First-principles data

We ran PBEsol on the (11-20) Sb4Te3 surface (space group R-3m) (8.6-Å-thick slab) and found that its electron affinity is 4.39 eV.
When RbZnI3 (space group C2/m) is calculated with r2SCAN, the directional harmonic mean hole mass ⟨1/m_h*⟩⁻¹ is 0.930 m_0.
When the (110) surface of YScAuAg (space group P4mm) (7.3 Å film) is calculated with r2SCAN, the calculated bandgap is 0.00 eV.
We ran PBEsol on the (11-20) InAl3As3Sb surface (space group P3m1) (10.4-Å-thick slab) and found that its surface energy σ is 0.55 J/m^2.
We ran LDA on the (001) surface of Ca3VN3 (space group Cmcm) (10.0 Å film) and found that its electron affinity is 1.88 eV.
In experiments on Fe3Ge (Pm-3m), the net moment is 1.65 μB/atom (by magnetisation measurements). When L12 Fe3Ge is calculated with LAK, the magnetic moment per atom is 2.01 Bohr magnetons per atom.
When a neutral B interstitial in Ti5Si3 (space group I4/mcm) (simulation box of 32 atoms) is calculated with r2SCAN, the largest host-atom relaxation distance is 0.342 Å.
When a 2D sheet of Nb3WSe8 (space group Cm) (number of layers: 2) is calculated with vdW-DF2, the calculated bandgap is 0.00 eV.
We ran HSE06 on the (100) HfNbAu surface (space group P4/nmm) (8.5-Å-thick slab) (remark: doubtful: the average over energy may be far from the value at the Fermi level itself, and can even change the other way) and found that its electronic DOS in a window of about ±0.2 eV centered on the Fermi energy is 0.541 states/eV per atom.
We ran r2SCAN+D3(BJ)+SOC on the (11-20) surface of Ga4NP2As (space group P3m1) (3.7 Å film) and found that its electron affinity is 3.26 eV.
We ran HISS on the (001) CoNi2 surface (space group Immm) (3.7-Å-thick slab) (remark: doubtful: the cells may be in different spin or electronic states, so their differences needn't come from the stated change) and found that its electron work function is 3.95 eV.
When Sn3GeSi8 (space group P3m1) is calculated with HSE06, the calculated largest spacing between adjacent energy levels near the Fermi level is 0.526 eV and the calculated ε(lowest unoccupied) − ε(highest occupied) is 0.526 eV.
We ran revTPSS on Fe4RhPt (space group F-43m) and found that its electronic DOS in a window of about ±0.4 eV centered on the Fermi energy is 0.963 states/eV per atom, its spin polarisation near the Fermi level is 8.09 % and its maximum site-projected spin moment is 2.538 μ_B.
When Ge incorporated on the Ga sublattice in Ga3VO7 (space group R3m) (1 of 9 replaced) is calculated with r2SCAN, the a is 8.058 Å, the cell length c is 6.913 Å, the mean distance between the dopant and its 5 nearest neighbours is 1.875 Å and the change in average atomic volume is -0.545 %.
We ran HSE06 on the neutral C self-interstitial in NiC2N2S2 (space group C2/m) (supercell size: 42 atoms, reference: pure elements) (remark: doubtful: it includes the strain energy of another functional's geometry) and found that its formation energy E_f is 3.35 eV.
When CdZn3Se4 (alloy, F-43m) is measured, the band gap is 2.46 eV (film, 15 K, photoluminescence). We ran HSE06 on CdZn3Se4 (space group Amm2) and found that its calculated largest spacing between adjacent energy levels near the Fermi level is 1.988 eV and its calculated ε(lowest unoccupied) − ε(highest occupied) is 1.988 eV.
When TaNb2Ag6 (space group R-3m) is calculated with PBEsol, the atomic volume is 16.7 Å³ per atom.
We ran r2SCAN on the (11-20) Ga3Al2P4Sb surface (space group R3m) (3.9-Å-thick slab) and found that its VBM depth below vacuum is 5.76 eV.
We ran MACE-MPA-0 (machine-learned potential) on In2Al5P3Sb4 (space group R3m) and found that its heat of formation is -0.22 eV per atom.
When a 2D sheet of TaPtSe2Te2 (space group Pm) (1 monolayer) is calculated with r2SCAN+D3(BJ) (remark: doubtful: the average over energy may be far from the value at the Fermi level itself, and can even change the other way), the electronic DOS in a window of about ±0.2 eV centered on the Fermi energy is 0.559 states/eV per atom.
When the (100) surface of NdScO3 (space group Pnma) (5.7 Å film) is calculated with PBEsol (remark: doubtful: the run may have ended in a false, metastable or unconverged electronic or spin state), the electron affinity is 3.47 eV.
We ran TPSS on Sr2Ag2ZrS5 (space group C2/m) (remark: doubtful: it includes the strain energy of another functional's geometry) and found that its heat of formation is -1.38 eV per atom.
When the (100) surface of CSi7 (space group C2/m) (11.2 Å film) is calculated with r2SCAN, the electron work function is 4.49 eV.
When the (10-10) surface of MnFeAs (space group P-62m) (10.7 Å film) is calculated with r2SCAN+rVV10 (remark: doubtful: it includes the strain energy of another functional's geometry), the surface energy σ is 1.64 J/m^2.